Simulation summary

[vdW-DF2] orthorhombic Fe5Pt2Ni4Ag (space group Pmm2, no. 25), [010]–[001] shear strain: +1.5%: density of states within about 0.4 eV of the Fermi level = 0.775 states/eV per atom, spin polarisation near the Fermi level = -54.14 %, largest spin moment on one atom = 2.851 μB
[MACE-MPA-0 (machine-learned potential)] orthorhombic Cr3Ge (space group Cmmm, no. 65): volume = 12.4 Å³ per atom
[PET-OMat-S (machine-learned potential)] cubic KTaO3, (001) in-plane biaxial strain of -3%: energy relative to the unstrained cell = 37.25 meV/atom, mean in-plane stress, positive in tension = -16.40 GPa
[PBE] hexagonal LaI3 (space group P63/m, no. 176): density = 5.202 g/cm³, mean distance to the nearest neighbour = 3.294 Å, lattice constant a = 9.120 Å, lattice constant c = 4.605 Å, mean distance from the I site to its 11 nearest neighbours = 3.833 Å [experiment: LaI3 (orthorhombic, Cmcm): density 5.6 g/cm³ (298 K)]
[PBEsol] monoclinic GeSi5 (space group C2/m, no. 12), +2% [010] uniaxial strain: volume = 20.8 Å³ per atom
[PBE] zinc-blende GaP (space group F-43m): volume = 20.8 Å³ per atom [experiment: volume 20.24 Å³/atom (diffraction)]
[r2SCANh] hexagonal ZnTe (space group P63mc, no. 186), +0.5% [0001] uniaxial strain: calculated smallest direct gap = 2.497 eV [experiment: unstrained ZnTe (F-43m): band gap 2.26 eV]
[PBE] cubic Cs2CuScI6 (space group Fm-3m, no. 225): formation energy = -1.23 eV per atom
[PBEsol] trigonal TiReSe3Te (space group P3m1, no. 156), P = 6 GPa: density of states within about 0.2 eV of the Fermi level = 0.766 states/eV per atom
[RPBE] cubic BaMnO3: calculated band gap = 0.32 eV
[LDA] rock salt TaC: volume = 10.7 Å³ per atom [experiment: volume 11.04 Å³/atom (diffraction)]
[PBE+D2] trigonal ordered In0.75Ga0.25Se0.75S0.25 (space group P3m1, no. 156) (remark: doubtful: it includes the strain energy of another functional's geometry): formation energy = -0.38 eV per atom
[PBEsol] monoclinic Na2Ni3P2Cl2 (space group C2/c, no. 15): lattice constant a = 5.412 Å, lattice constant b = 24.75 Å, lattice constant c = 5.374 Å, density = 3.787 g/cm³, mean distance to the nearest neighbour = 2.398 Å, β of the conventional cell = 120.2 °
[MACE-MPA-0 (machine-learned potential)] ScAlO3 (space group R3m): bulk modulus = 193 GPa [experiment: ScAlO3 (Pnma): bulk modulus 218 GPa (isothermal equation of state from diffraction to 5.2 GPa)]
[GFN1-xTB (tight binding)] orthorhombic WMo2ReS8 (space group Pmm2, no. 25), +2% [100] uniaxial strain (remark: doubtful: it relaxed to a cell whose proportions differ from the given one's by over 8%): density of states within about 0.4 eV of the Fermi level = 0.208 states/eV per atom, energy relative to the unstrained cell = 2.435 meV/atom, uniaxial stress, positive in tension = 2.284 GPa
[PBE] KLaZr2O6 (space group Amm2): hole mass (harmonic mean over directions) = 1.458 m_e
[CHGNet 0.3.0+D3(BJ) (machine-learned potential)] trigonal ordered HfS0.5Se1.5 (space group P-3m1, no. 164): volume = 23.2 Å³ per atom
[MACE-MPA-0 (machine-learned potential)] monoclinic LaAlNb2O8 (space group Cm, no. 8) (remark: doubtful: it relaxed to a cell whose proportions differ from the given one's by over 8%): lowest optical phonon at the zone centre (negative if imaginary) = 68.10 cm⁻¹
[MACE-MPA-0 (machine-learned potential)] orthorhombic TiWSi4 (space group Cmmm, no. 65): volume = 13.4 Å³ per atom
[r2SCAN+D3(BJ)] KO3Br (space group R3m), +2.4% uniaxial strain along [1-100]: static dielectric constant = 6.6 [experiment: unstrained KO3Br (R3m): static permittivity 7.3 (295 K, dielectric measurement at 2 MHz)]
[LDA] fcc Ni: bulk modulus = 251 GPa [experiment: bulk modulus 187.6 GPa (0 K)]
[MACE-MPA-0 (machine-learned potential)] tetragonal ordered InTe0.5S0.5 (space group P4/mmm, no. 123): formation energy = -0.09 eV per atom
[r2SCAN] cubic Li2AuSb (space group F-43m, no. 216): formation energy = -0.61 eV per atom
[PET-OMat-S (machine-learned potential)] monoclinic ordered In0.5Ga1.5O3 (space group Cm, no. 8), (010) in-plane biaxial strain of +1%: volume = 12.5 Å³ per atom
[PBEsol] trigonal ordered Cd0.5Hg0.5S (space group P3m1, no. 156), +2% [0001] uniaxial strain: lowest optical phonon at the zone centre (negative if imaginary) = 33.64 cm⁻¹
[RPBE] hexagonal Na3Sb (space group P63/mmc, no. 194), (0001) in-plane biaxial strain of -0.8%: energy relative to the unstrained cell = 1.068 meV/atom, mean in-plane stress, positive in tension = -0.424 GPa
[PBE] tetragonal HfSnO4 (space group P-4m2, no. 115): lowest optical phonon at the zone centre (negative if imaginary) = 40.96 cm⁻¹, mean electronic relative permittivity = 5.258, long-wavelength refractive index (mean over directions) = 2.293
[LDA] orthorhombic CrWMo2O12 (space group Imm2, no. 44): formation energy = -2.17 eV per atom
[PBE+D3(BJ)] hexagonal InTe (space group P-6m2, no. 187): calculated smallest direct gap = 0.186 eV [experiment: InTe (tetragonal TlSe-type, I4/mcm): band gap 0.4 eV (77 K, scanning tunnelling spectroscopy)]
[GFN1-xTB (tight binding)] trigonal ordered In0.25Ga0.25Al0.5P (space group P3m1, no. 156), (0001) in-plane biaxial strain of +3%: lowest optical phonon at the zone centre (negative if imaginary) = 49.77 cm⁻¹
[SevenNet-0+D3(BJ) (machine-learned potential)] cubic Li3SrInTe4 (space group P-43m, no. 215) (remark: without LO-TO splitting): highest zone-center phonon frequency = 330 cm⁻¹
[r2SCAN] TaPbS2 (space group P63/mmc): shear modulus (Hill average) = 29.29 GPa, Young's modulus (Hill average) = 78.14 GPa, elastic constant C11 = 168.6 GPa, elastic constant C12 = 56.41 GPa, elastic constant C13 = 19.44 GPa, elastic constant C33 = 179.8 GPa